Computed values

| Formula | Symmetry | Case | Theory | Result | observed |
|---|---|---|---|---|---|
| Hf3ZrSe8 | C2/m | - | r2SCAN+D3(BJ) | unit-cell edge length a 12.38 angstrom; b lattice parameter 7.511 angstrom; lattice constant c 6.500 angstrom; crystal density 6.913 g cm⁻³; ⟨dNN⟩ 2.664 angstrom; angle between the a and c axes of the conventional cell 90.01 ° | - |
| MgHfTa2O8 | C2 | uniaxial strain ∥ [001]: +1% | DFT (PBE) | unit-cell edge length a 6.810 angstrom; b lattice parameter 10.75 angstrom; lattice constant c 4.992 angstrom; crystal density 8.487 g cm⁻³; ⟨dNN⟩ 1.953 angstrom; minimum distance from Mg to its nearest neighbors 2.101 angstrom | - |
| Ni3TeP3Cl3 | R3 | uniaxial strain ∥ [0001]: +0.8% | PBE+D3(BJ) | unit-cell edge length a 5.808 angstrom; lattice constant c 20.25 angstrom; crystal density 4.236 g cm⁻³; ⟨dNN⟩ 2.256 angstrom; minimum distance from Ni to its nearest neighbors 2.122 angstrom; longest Ni bond length in the first coordination shell 2.411 angstrom | - |
| Ni5Ge3 | C2/c | P = 10 GPa | DFT (PBEsol) | unit-cell edge length a 10.52 angstrom; b lattice parameter 6.556 angstrom; lattice constant c 6.171 angstrom; crystal density 9.291 g cm⁻³; ⟨dNN⟩ 2.330 angstrom; minimum distance from Ge to its nearest neighbors 2.303 angstrom | - |
| Sr2PbZrO6 | Fm-3m | - | DFT (r2SCAN) | unit-cell edge length a 8.376 angstrom; crystal density 6.439 g cm⁻³; ⟨dNN⟩ 2.248 angstrom; minimum distance from Pb to its nearest neighbors 2.126 angstrom; longest Pb bond length in the first coordination shell 2.126 angstrom | - |
| WMoN2 | P-3m1 | uniaxial strain ∥ [1-100]: +1.5% | DFT (PBEsol) | unit-cell edge length a 2.862 angstrom; lattice constant c 5.673 angstrom; crystal density 12.83 g cm⁻³; ⟨dNN⟩ 2.168 angstrom; minimum distance from N to its nearest neighbors 2.166 angstrom; longest N bond length in the first coordination shell 2.179 angstrom | - |
| SnSiGe2 | P3m1 | - | DFT (PBE) | unit-cell edge length a 4.153 angstrom; lattice constant c 6.888 angstrom; crystal density 4.714 g cm⁻³; ⟨dNN⟩ 2.495 angstrom; minimum distance from Sn to its nearest neighbors 2.607 angstrom; longest Sn bond length in the first coordination shell 2.690 angstrom | - |
| C14 TiZn2 | P63/mmc | +3% biaxial strain in the (0001) plane | DFT (PBEsol) | unit-cell edge length a 5.131 angstrom; lattice constant c 7.854 angstrom; crystal density 6.625 g cm⁻³; ⟨dNN⟩ 2.596 angstrom; longest Ti bond length in the first coordination shell 3.154 angstrom; out-of-plane strain normal to (0001) -2.083 % | unstrained TiZn2 (MgZn2 type (C14), P63/mmc): a = 5.064, c = 8.21 Å (X-ray diffraction) |
| Sc2YAlN4 | Pmmm | P = 5 GPa | DFT (PBEsol) | unit-cell edge length a 3.114 angstrom; b lattice parameter 4.552 angstrom; lattice constant c 6.249 angstrom; crystal density 4.908 g cm⁻³; ⟨dNN⟩ 2.157 angstrom | - |
| Co2Si | P63/mmc | at 6 GPa | DFT (r2SCAN) | unit-cell edge length a 3.826 angstrom; lattice constant c 4.789 angstrom; crystal density 7.985 g cm⁻³; ⟨dNN⟩ 2.271 angstrom; average distance from the Co site to its first coordination shell 2.457 angstrom | Co2Si (orthorhombic, Pnma) at ambient pressure: density = 7.43 g/cm³ |
| Al | - | P = 4 GPa | DFT (r2SCAN) | unit-cell edge length a 3.938 angstrom; crystal density 2.935 g cm⁻³; ⟨dNN⟩ 2.784 angstrom; minimum distance from Al to its nearest neighbors 2.784 angstrom; longest Al bond length in the first coordination shell 2.784 angstrom; (V − V0)/V0 -3.819 % | Al (Fm-3m) at ambient pressure: a = 4.05 Å (pure aluminum), density = 2.6989 g/cm³ (99.996% pure) |
| Sr3CoC7 | Cmcm | - | DFT (PBE) | unit-cell edge length a 3.758 angstrom; b lattice parameter 13.36 angstrom; lattice constant c 13.33 angstrom | - |
| In4YSc3N8 | P3m1 | - | DFT (r2SCAN) | unit-cell edge length a 3.604 angstrom; lattice constant c 21.91 angstrom; crystal density 5.355 g cm⁻³; ⟨dNN⟩ 2.140 angstrom; minimum distance from Y to its nearest neighbors 2.193 angstrom; longest Y bond length in the first coordination shell 2.321 angstrom | - |
| Ga2S2Te | I41md | +2.4% biaxial strain in the (001) plane | DFT (PBEsol) | unit-cell edge length a 7.226 angstrom; lattice constant c 9.962 angstrom; crystal density 4.229 g cm⁻³; ⟨dNN⟩ 2.351 angstrom; minimum distance from S to its nearest neighbors 2.294 angstrom; longest S bond length in the first coordination shell 2.352 angstrom | - |
| 1T-TiSe2 | P-3m1 | - | PBE+D3(BJ) | unit-cell edge length a 3.482 angstrom; lattice constant c 5.856 angstrom; crystal density 5.558 g cm⁻³; ⟨dNN⟩ 2.541 angstrom; minimum distance from Ti to its nearest neighbors 2.541 angstrom; longest Ti bond length in the first coordination shell 2.541 angstrom | a = 3.54, c = 6.007 Å (hexagonal), density = 5.26 g/cm³ (hexagonal) |
| CsO | Immm | - | DFT (PBEsol) | unit-cell edge length a 4.289 angstrom; b lattice parameter 6.359 angstrom; lattice constant c 7.446 angstrom; crystal density 4.870 g cm⁻³; ⟨dNN⟩ 2.205 angstrom; minimum distance from Cs to its nearest neighbors 2.916 angstrom | a = 4.322, b = 6.43, c = 7.517 Å (diffraction, on the paper's own axes), density = 4.7 g/cm³ (orthorhombic) |